Computed values

At the r2SCAN+SOC level, Ba₂LaRh (#129) (remark: doubtful: it includes the strain energy of another functional's geometry) shows a formation energy from the elements of -0.35 eV atom⁻¹. At the LDA level, Hg₂Al₃GaSe₄ (#8) shows a formation energy from the elements of -0.47 eV atom⁻¹. At the PBEsol level, Au₄SiGeO₆ (#1) (remark: doubtful: two programs disagree under PBEsol) shows a formation energy from the elements of -0.89 eV atom⁻¹. According to PBEsol, PtCu₃ (#139) has a formation energy from the elements of -0.11 eV atom⁻¹. Experiment gives PtCu3 (Pm-3m) a formation enthalpy of -43.2 kJ/mol. At the r2SCAN level, InVO₄ (#88) shows a formation energy from the elements of -2.26 eV atom⁻¹. According to r2SCAN, Al₄InP₃Sb₂ (#44) has a formation energy from the elements of -0.44 eV atom⁻¹. At the rMS-RPBEl level, Hf₇C₂N₅ (#139) (remark: doubtful: it includes the strain energy of another functional's geometry) shows a formation energy from the elements of -1.49 eV atom⁻¹. At the PBEsol level, Sr3PbSb2O (I4mm) shows a formation energy from the elements of -1.34 eV atom⁻¹. At the vdW-DF-cx level, RuPd3SiGe3 (Pm) shows a formation energy from the elements of -0.41 eV atom⁻¹. At the BEEF-vdW level, CaLa₂HfO₆ (#14) (remark: doubtful: it includes the strain energy of another functional's geometry) shows a formation energy from the elements of -3.51 eV atom⁻¹. According to SOGGA, HfNiGe (#62) (remark: doubtful: it includes the strain energy of another functional's geometry) has a formation energy from the elements of -0.85 eV atom⁻¹. According to r2SCAN, Mg8Pd2Ag4SnSi (C2/m) (remark: doubtful: it includes the strain energy of another functional's geometry) has a formation energy from the elements of -0.28 eV atom⁻¹. According to r2SCAN, NbV₂Ir₅ (#38) has a formation energy from the elements of -0.55 eV atom⁻¹. According to PET-OMat-S (machine-learned potential), MgBePbGeP₄ (#82) has a formation energy from the elements of -0.18 eV atom⁻¹. At the PBEsol level, CaCoF4 (I41/a) shows a formation energy from the elements of -2.76 eV atom⁻¹. According to HSE06, Ti₅NbCo₆ (#71) (remark: doubtful: it includes the strain energy of another functional's geometry) has a formation energy from the elements of -0.09 eV atom⁻¹. According to HSE06, Hf₃ZrNb₂V₂N₈ (#1) has a formation energy from the elements of -1.47 eV atom⁻¹. According to LDA, Mg₂CdTe₃ (#9) (remark: doubtful: it includes the strain energy of another functional's geometry) has a formation energy from the elements of -0.66 eV atom⁻¹. At the PBEsol level, Ta3Mo (P21/m) shows a formation energy from the elements of -0.10 eV atom⁻¹. According to rVV10, a nanosheet of Cu₂VS₄ (#111) (1L) has a formation energy from the elements of -0.50 eV atom⁻¹. According to vdW-DF3-opt2, MgZr₂Au₃ (#123) (remark: doubtful: it includes the strain energy of another functional's geometry) has a formation energy from the elements of -0.57 eV atom⁻¹. According to r2SCAN, Pt₂Ni₈Ga (#12) has a formation energy from the elements of -0.14 eV atom⁻¹. According to SCAN, Zr₂Nb₂C₃ (#12) (remark: doubtful: it includes the strain energy of another functional's geometry) has a formation energy from the elements of -0.88 eV atom⁻¹. According to revTPSS, SnSiO₄ (#47) has a formation energy from the elements of -1.96 eV atom⁻¹. According to LDA, HfAgZn (#107) (remark: doubtful: it includes the strain energy of another functional's geometry) has a formation energy from the elements of -0.09 eV atom⁻¹. According to r2SCAN+SOC, HfZrTi₆Pd₈In₄Sb₄ (#5) (remark: doubtful: it includes the strain energy of another functional's geometry) has a formation energy from the elements of -0.65 eV atom⁻¹. According to mBEEF, ZrMo₃C₂N₂ (#12) (remark: doubtful: it includes the strain energy of another functional's geometry) has a formation energy from the elements of -0.37 eV atom⁻¹. At the vdW-DF-cx level, a nanosheet of InGaSe₂ (#156) (1L) shows a formation energy from the elements of -0.49 eV atom⁻¹. According to LDA, a nanosheet of InSb₂Se (#160) (1L) (remark: doubtful: it includes the strain energy of another functional's geometry) has a formation energy from the elements of -0.07 eV atom⁻¹. At the optB88-vdW level, Y₂Ir₆B (#225) (remark: doubtful: it includes the strain energy of another functional's geometry) shows a formation energy from the elements of -0.68 eV atom⁻¹. At the PET-OMat-S (machine-learned potential) level, Sn₃GeC₄ (#8) shows a formation energy from the elements of 0.71 eV atom⁻¹. According to HSE06, Ti5In (Cmmm) (remark: doubtful: it includes the strain energy of another functional's geometry) has a formation energy from the elements of -0.08 eV atom⁻¹.